First-principles data

Calculations on CoSi (space group Pnma, No. 62) with r2SCAN yield a compression modulus of 194 GPa. In the lab, CoSi (P213) shows a bulk modulus of 207 GPa.
Calculations on AgBa$_{2}$Si$_{3}$Zn$_{4}$ (space group P$\bar{4}$m2, No. 115) with r2SCAN yield a real permittivity ε′ at 633 nm of 6.6 and a dielectric loss factor ε″ at 633 nm wavelength of 23.
With r²SCAN+rVV10, we obtain for RbLi2AcBr6 (space group R-3) a CBM effective mass of 0.46 m₀.
With r2SCAN, we obtain for Au$_{5}$BaIn (space group R$\bar{3}$m, No. 166) an unscreened plasma frequency of 2.29 eV, a root-mean-square Fermi velocity of 3.87 ×10⁵ m/s, a resistivity–mean free path product (ρλ) of 41.3 ×10⁻¹⁶ Ω m², a lowest Drude plasma frequency of 2.11 eV, a ħω_p (max) of 2.60 eV and a product of resistivity and electron mean free path along the most favourable axis of 34.8 ×10⁻¹⁶ Ω m².